DFT results

crystal & space group & system & functional & average volume per atom [Å³/atom] & measured \\
\hline
Nb2Sn & Fmmm & - & MACE-MPA-0 (machine-learned potential) & 19.4 & - \\
AuAgNb10 & C2/m & - & HSE06 hybrid DFT & 17.7 & - \\
Al3InP3Sb & P3m1 & - & MACE-MPA-0 (machine-learned potential) & 24.3 & - \\
CdZn3Mg2O6 & P1 & - & MACE-MPA-0+D3(BJ) (machine-learned potential) & 12.7 & - \\
CuAu-I-type MnIr & - & +0.75% strain applied along the [001] axis & GGA-PBEsol & 12.7 & unstrained MnIr (P4/mmm): volume = 13.53 Å³/atom (diffraction) \\
WVZr & Imma & - & r2SCAN meta-GGA & 17.5 & - \\
PdAg4Sn & C2/m & - & BEEF-vdW & 18.9 & - \\
Si & Ia-3 & +0.5% biaxial strain in the (111) plane & HSE06 hybrid DFT & 18.2 & unstrained Si (Ia-3): volume = 18.26 Å³/atom (diffraction) \\
Y2Sc2CSn2 & I4/mmm & - & PET-OMAD-S (machine-learned potential) & 22.4 & - \\
TaTlK2Se4 & I-42m & - & GGA-PBEsol & 30.7 & - \\
BeMg3N2O & P4/mmm & - & SevenNet-0 (machine-learned potential) & 10.4 & - \\
molybdenum diarsenide & C2/m & at p = 10 GPa & r2SCAN meta-GGA & 16.0 & MoAs2 (C2) at ambient pressure: volume = 16.77 Å³/atom (diffraction) \\
Hg4S3Se & Pmm2 & - & GGA-PBEsol & 26.2 & - \\
InTi3B & Pm-3m & - & PET-MAD-S 1.6 (machine-learned potential) & 16.0 & - \\
Cd2CaSb2 & P-3m1 & at p = 8 GPa & PET-OMAD-S (machine-learned potential) & 24.3 & Cd2CaSb2 (P-3m1) at ambient pressure: volume = 28.44 Å³/atom (diffraction) \\
Zr3Mg & I4/mmm & - & r2SCAN meta-GGA & 22.5 & - \\
rhenium diboride & R-3m & - & HSE06 hybrid DFT & 8.8 & ReB2 (P63/mmc): volume = 9.08 Å³/atom (diffraction) \\
CuAuBa & P-6m2 & - & r2SCAN+D3(BJ)-ATM & 26.0 & - \\
niobium arsenide & I41md & ε_biax = +2% in the (110) plane & r2SCAN+rVV10 & 18.2 & unstrained NbAs (I41md): volume = 17.39 Å³/atom (diffraction) \\
HfZrTiTe5S & P1 & - & r2SCAN+D3(BJ) & 28.6 & - \\
B3PAsSb & Cm & - & GGA-PBEsol & 14.2 & - \\
rutile niobium dioxide & - & - & r2SCAN meta-GGA & 11.8 & NbO2 (I41/a): volume = 11.72 Å³/atom (diffraction) \\
2H-tin disulfide & P-3m1 & ε_biax = -1.6% in the (10-10) plane & HSE06+D3 & 22.7 & - \\
Pb3C2Ge & Cm & - & GGA-PBEsol & 22.3 & - \\
Hf2ZnN & R-3m & -1.2% biaxial strain in the (0001) plane & r2SCAN+D3(BJ)-ATM & 15.0 & - \\
BeRb4As2 & R-3m & - & r2SCAN meta-GGA & 38.6 & - \\
Zn3Hg2S5 & R3m & -1% strain applied along the [11-20] axis & PBE0 & 22.1 & - \\
GaPt2CaSr & Imm2 & ε_biax = -0.5% in the (010) plane & HSEsol & 21.8 & - \\
PbCa2Sb2 & Immm & - & MACE-MPA-0 (machine-learned potential) & 30.7 & - \\
Ga2Ni4ScY & P-6m2 & - & HSE06 hybrid DFT & 15.3 & - \\
Ru2YP2 & I4/mmm & - & rSCAN & 15.6 & - \\
GaCu2Ir & P4/mmm & - & BLYP & 14.1 & - \\